First-principles data

At the r2SCAN level, tetragonal Ge2 Sb2 Ta1 Ti1 [P4mm] shows a volume of 18.9 Å³ per atom.
At the r²SCAN+rVV10 level, rhombohedral Cl6 Ge1 K2 Sr1 [R3] shows a volume of 29.9 Å³ per atom.
At the r2SCAN level, Ba2NiCuAs2 [P-6m2] shows a volume of 24.5 Å³ per atom.
At the r2SCAN level, CuPd2O5 [C2/c] shows a volume of 10.7 Å³ per atom.
At the r2SCAN level, orthorhombic Al1 Au2 Pd3 [Cmmm] shows a volume of 15.5 Å³ per atom.
According to r²SCAN+U, monoclinic Ca1 Cr3 O14 P4 [P2$_{1}$/c] has a volume of 11.8 Å³ per atom.
At the r2SCAN level, Zr2Rh3Cu4 [C2/m] shows a volume of 14.4 Å³ per atom.
At the r2SCAN level, cubic Cr1 W3 [Fm-3m] shows a volume of 14.9 Å³ per atom.
According to r²SCAN+rVV10, monoclinic In1 P1 Sr3 [C2/m] has a volume of 36.8 Å³ per atom.
At the r2SCAN level, orthorhombic In1 La2 Rh1 [Pnma] shows a volume of 28.5 Å³ per atom.
According to r2SCAN, monoclinic Al4 Ni3 Pt2 [C2/m] has a volume of 12.8 Å³ per atom.
According to r2SCAN, La4MgGa3 [P4/mmm] has a volume of 27.8 Å³ per atom.
At the r2SCAN level, triclinic O6 Ti2 Zr1 [P1] shows a volume of 10.9 Å³ per atom.
According to r2SCAN, monoclinic Os3 Si5 U2 [C2/c] has a volume of 16.6 Å³ per atom.
According to r2SCAN, Zn3GeTe2F6 [C2] has a volume of 17.0 Å³ per atom.
At the r²SCAN+rVV10 level, monoclinic Ce1 K3 Se6 Th2 [C2/m] shows a volume of 30.1 Å³ per atom.
According to r2SCAN, ScAg4 [I4/m] has a volume of 17.8 Å³ per atom. As measured, it has a volume of 17.58 Å³/atom (diffraction).
According to r2SCAN, orthorhombic Li1 Mn1 S4 U1 [Imma] has a volume of 22.0 Å³ per atom.
At the r²SCAN+rVV10 level, BN [P-6m2] shows a volume of 8.8 Å³ per atom. Experiment gives BN (F-43m) a volume of 5.91 Å³/atom (diffraction).
According to r²SCAN+U, triclinic F6 Fe1 Rb1 Sb1 [P1] has a volume of 17.0 Å³ per atom.
According to r2SCAN, Pt2Cu2Zn7 [Imm2] has a volume of 14.1 Å³ per atom.
At the r²SCAN+rVV10 level, orthorhombic Al1 K2 Na1 Sb2 [Ibam] shows a volume of 31.9 Å³ per atom.
According to r2SCAN, orthorhombic Ag2 Al1 Sr1 Zn1 [Imm2] has a volume of 21.9 Å³ per atom.
According to r2SCAN, monoclinic Pt4 Ru2 W1 [C2/m] has a volume of 14.8 Å³ per atom.